DFT results

weberite-type La₃TaO₇ (space group Cmcm)
functional: B3LYP
calculated Eg (direct): 5.55 eV
calculated Eg^SOC: 5.37 eV
density ρ: 6.92 g/cm^3
signed distance to the hull of all other phases (positive above): -40 meV per atom
measured: band gap = 4.6 eV (orthorhombic weberite)

LaTh2As3 (space group C2/m), (131) surface
functional: r2SCAN+rVV10
surface energy σ: 0.97 J/m²

Ta₂NbAu₂ (space group I4/mmm)
functional: DFT (r2SCAN)
modulus of rigidity: 71 GPa
Young's modulus (Y): 190 GPa

Cu₂Al₂Te₃Se (space group C2), (210) surface plane
functional: r2SCAN+rVV10
surface energy σ: 0.58 J/m²

β-Ag₂CO₃
functional: hybrid DFT (HSE06)
magnetization M: 0.00 μB per atom

MgPt₅Si (space group P4/mmm)
functional: DFT (r2SCAN)
enthalpy of formation: -0.69 eV per atom

W₂Mo₃Si₃ (space group Ibam)
functional: DFT (r2SCAN)
density ρ: 10.79 g/cm^3
signed distance to the hull of all other phases (positive above): 18 meV per atom
E_coh per atom: 6.16 eV per atom
total density of states (TDOS) at EF: 0.47 per eV per atom

RbYMnWO6 (space group P21)
functional: r2SCAN+U+rVV10
modulus of rigidity: 36 GPa
Young's modulus (Y): 93 GPa

Ag₅GeO₄ (space group P2₁/c)
functional: DFT (r2SCAN)
V/N: 14.6 Å³/atom
measured: volume = 14.56 Å³/atom (diffraction)

ZrTe₂S (space group P2₁/m)
functional: rev-vdW-DF2
density ρ: 5.78 g/cm^3
signed distance to the hull of all other phases (positive above): 57 meV per atom
total density of states (TDOS) at EF: 0.37 per eV per atom

MoAl (space group P4/nmm)
functional: DFT (r2SCAN)
bulk modulus: 178 GPa

Sc₂Se₃ (space group Fddd), interstitial C (Cᵢ)
functional: the study of a defect (r2SCAN, against HSE06's band edges)
defect formation enthalpy at mid-gap EF under the growth conditions most favourable to the defect: 4.57 eV
energy to form the interstitial from its elemental reservoir at a mid-gap Fermi level: 4.57 eV

ScRhAl (space group Pnma), (112) surface plane
functional: DFT (r2SCAN)
surface energy σ: 1.58 J/m²

TcP₃ (space group Pnma)
functional: hybrid DFT (HSE06)
calculated Eg (direct): 0.96 eV
calculated Eg^SOC: 0.92 eV

Zr2SiSb3 (space group P-4m2)
functional: DFT (r2SCAN)
enthalpy of formation: -0.63 eV per atom

SrGaAlTe₄ (space group P4/nbm)
functional: r2SCAN+rVV10
calculated bandgap energy: 1.19 eV

Al₆C₃N₂ (space group R3̄m)
functional: r2SCANh
V/N: 11.1 Å³/atom
measured: volume = 11.08 Å³/atom (diffraction)

rhombohedral NdOF
functional: vdW-DF3-opt2
remark: 4f levels left out
calculated bandgap energy: 4.45 eV

cubic Laves phase SrRh₂
functional: DFT (r2SCAN)
modulus of rigidity: 42 GPa
Young's modulus (Y): 112 GPa

NbHTe₂ (space group R3m)
functional: optB86b-vdW
enthalpy of formation: -0.48 eV per atom

BeGa₂S₄ (space group I4̄2m)
functional: DFT (r2SCAN)
ionisation energy of a hydrogen-like donor: 55.3 meV
donor Bohr radius: 15.2 angstrom
static dielectric constant for point-charge screening: 8.6

CrNi6Sn (space group P-6m2)
functional: DFT (r2SCAN)
weighted surface energy γ̄ (Wulff shape): 1.84 J/m²
percentage of total facet area from the dominant form in the equilibrium morphology: 29 %
ECS flatness: 1
elongation of the equilibrium crystal shape: 1.03
particle sphericity from the Wulff construction: 0.95
formation energy of a 5-nanometer particle: 0.167 eV per atom

Ag2Ga2Al7BS16 (space group C2)
functional: hybrid DFT (HSE06)
calculated Eg^SOC: 2.75 eV
density ρ: 3.00 g/cm^3
signed distance to the hull of all other phases (positive above): 55 meV per atom

YCl (space group R3̄m)
functional: r2SCAN+D4
bulk modulus: 25 GPa

tetragonal LaC₂ (space group I4/mmm)
functional: r2SCAN+rVV10
V/N: 16.9 Å³/atom
measured: volume = 16.95 Å³/atom (diffraction)

PtSi₆₄ (space group R3̄m)
functional: DFT (r2SCAN)
V/N: 20.1 Å³/atom

Hg₄TeSe₃ (space group Pmm2)
functional: r2SCAN+rVV10
magnetization M: 0.00 μB per atom

cubic perovskite SrTaO3 (space group Pm-3m), (100) surface
functional: r2SCAN+rVV10
surface energy σ: 1.37 J/m²

Pd2GaTe (space group Pmc21)
functional: DFT (r2SCAN)
modulus of rigidity: 24 GPa
Young's modulus (Y): 67 GPa

Hf₂TiN₃ (space group I4/mmm), neutral N vacancy defect (VN)
functional: DFT (r2SCAN)
net moment change per monovacancy (ΔM_vac): 0.00 Bohr magnetons

Y24Cu7CrO48 (space group P-1)
functional: r2SCANh
V/N: 12.8 Å³/atom

cuprite Cu₂O
functional: DFT (r2SCAN)
ion-clamped dielectric constant (r²SCAN): 8.23
measured: electronic permittivity = 6.2 (298 K)